formula; symmetry; system; functional; computed band gap [eV]; experimental value
orthorhombic Mg2Cd3STe4(1 0 0) surface; Imm2, no. 44; 4.5 Å thick film; HSEsol; 3.21; -
Ga2Al2SbP3; Pm; -; DFT-PBEsol; 0.50; -
tetragonal Mg7InSn2(1 0 0) surface; I4/mmm, no. 139; 7.2 Å thick film; DFT-PBEsol; 0.00; -
Fe5Ni; -; (010) film, about 15 Å thick ({110} on the underlying cubic axes), with Mn for the outermost Fe; DFT-r2SCAN; 0.00; -
In3Sn; I4/mmm; (100) surface, 7.0 Å film; HISS; 0.00; -
monoclinic MgBi2O4(0 1 0) surface; C2/m, no. 12; 8.4 Å thick film; PBEsol+D3(BJ); 2.05; -
tetragonal Ta3Mo2(1 1 0) surface; I4/mmm, no. 139; 4.5 Å thick film; DFT-HSE06; 0.00; -
tetragonal Ti8In(0 0 1) surface; I4/mmm, no. 139; 7.8 Å thick film; HISS; 0.00; -
Ag2In; -; (101) film, about 8 Å thick ({610} on the underlying cubic axes), with Bi for the outermost In; DFT-HSE06; 0.00; -
Na2Li2SrP2; R-3m; -; HSE12s; 1.74; -
trigonal WMo2O8; P-3m1, no. 164; -; r²SCAN+rVV10; 0.00; -
tetragonal SrCaIn2Al2Se8; P422, no. 89; -; HLE17; 1.91; -
monoclinic Ge2SSe; P21/c, no. 14; 2D form, 1L; DFT-HSE06; 1.88; bulk Ge2SSe (alloy, Pnma): band gap = 1.38 eV (polarised absorption and photoreflectance)
YAgSe2; P-3m1; (11-20) surface, 12.1 Å film; DFT-HSE06; 2.37; -
Ba2Au5Ga; -; slab model of the (100) surface, ~10 Å thick, indexed on the ordered crystal's axes, outermost Au replaced by Cu; DFT-PBEsol; 0.00; -
cubic Ba6Sr2Pd(1 1 1) surface; Fm-3m, no. 225; 14.4 Å thick film; DFT-r2SCAN; 0.00; -